Computed values

HSE06 run on hexagonal delafossite YCuO2 finished: theoretical Eg = 4.01 eV [expt.: YCuO2 (phase not stated): optical gap = 3.5 eV]
HISS run on Zr4MnFe3 [P4/mmm] finished: theoretical Eg = 0.00 eV
HSE06 run on dysprosium arsenate [I4_1/amd] (remark: doubtful) finished: theoretical Eg = 5.03 eV
rev-vdW-DF2 run on TiNbCoNiCu2 [P-3m1], 2 + 2 superlattice finished: theoretical Eg = 0.00 eV
HSE06 run on AgCu3Au3In [P-6m2], 1 + 1 superlattice finished: theoretical Eg = 0.00 eV
HSE06 run on intermetallic LaCuHgAu [Amm2], SL with (m, n) = (1, 1) finished: theoretical Eg = 0.00 eV
HSE06 run on intermetallic Ca2Ag3Ga [R-3m] finished: theoretical Eg = 0.00 eV
vdW-DF-cx run on intermetallic V2RuPt [Pmmm], SL with (m, n) = (2, 2) finished: theoretical Eg = 0.00 eV
MGGAC run on lanthanum sulfide chloride [P4/nmm] finished: theoretical Eg = 1.66 eV
PBE0@PBE run on HfSSe, nanosheet, double layer, interlayer rotation 180°, Se at the Hf top site finished: theoretical Eg = 2.29 eV
HSE06 run on intermetallic Y2NiRh [Pmma], SL with (m, n) = (1, 1) finished: theoretical Eg = 0.00 eV
r2SCANh run on delafossite silver indium oxide [R-3m] finished: theoretical Eg = 1.46 eV [expt.: band gap = 2.05 eV (3-layer polytype, powder, diffuse reflectance)]